Measurements on CaGa2O4 (P21/c) find a volume of 13.29 Å³/atom (diffraction). Calculations on CaGa₂O₄ in Fd3̄m with DFT-PBEsol yield a cell volume per atom of 11.8 A^3/atom.
With DFT-PBEsol, we obtain for RuCoPbO6 in P312 (at 4 GPa) a mean density of states in a window of roughly ±0.2 eV centred on EF of 0.431 states/eV per atom, a spin polarization around the Fermi energy of 32.76 % and a max. atomic spin moment ms of 0.537 μB.
Experiment gives Ga0.8In0.2As (alloy, F-43m) a band gap of 1.13 eV (film, 300 K, direct, epitaxial single crystal on (100) GaAs, n = 1e17 to 1e18 cm-3, electroreflectance). With AK13, we obtain for InGa₄As₅ in R3m a theoretical minimum vertical band gap of 0.843 eV.
Calculations on CsRbCa₂Sb₂ in P4mm with DFT-PBEsol yield a Hill shear modulus of 9.33 GPa, an aggregate Young's modulus Y (VRH) of 24.02 GPa, an elastic constant C11 of 38.06 GPa, an elastic constant C12 of 5.58 GPa and an elastic constant C13 of 13.14 GPa.